{"formula": "Ti₁₃Sn₈N₇", "sg": "R-3m", "xc": "r2SCAN", "atomic volume [Å³/atom]": 15}
{"formula": "Cu6GeSi2S9", "sg": "Imm2", "xc": "r2SCAN", "atomic volume [Å³/atom]": 18}
{"formula": "Ta2Si", "sg": "I4/mcm", "xc": "r2SCAN+rVV10", "atomic volume [Å³/atom]": 16}
{"formula": "Ga₈Sb₃Se₈", "sg": "P-3", "xc": "r2SCAN+D4", "atomic volume [Å³/atom]": 28}
{"formula": "MgZn₂BeTe₄", "sg": "I-4", "xc": "r2SCAN+rVV10", "atomic volume [Å³/atom]": 28}
{"formula": "Pd₇Se₂", "sg": "P2₁/c", "xc": "r2SCAN", "atomic volume [Å³/atom]": 16, "experimental value": "volume = 15.46 Å³/atom (diffraction)"}
{"formula": "TiNbTc", "sg": "P3m1", "xc": "r2SCAN", "atomic volume [Å³/atom]": 16}
{"formula": "UB₆O₁₂", "sg": "R-3", "xc": "r2SCAN", "atomic volume [Å³/atom]": 12}
{"formula": "Ti₃Si₂₁N₃₂", "sg": "P-6", "xc": "HSE06", "atomic volume [Å³/atom]": 11}
{"formula": "Al₂₃O₇", "sg": "P3m1", "xc": "PBEsol", "atomic volume [Å³/atom]": 13}
{"formula": "HfPd4PtAu4", "sg": "Cmmm", "xc": "r2SCAN", "atomic volume [Å³/atom]": 16}
{"formula": "Ba₅Ag₆C₃₂", "sg": "C2/m", "xc": "r2SCAN+rVV10", "atomic volume [Å³/atom]": 14}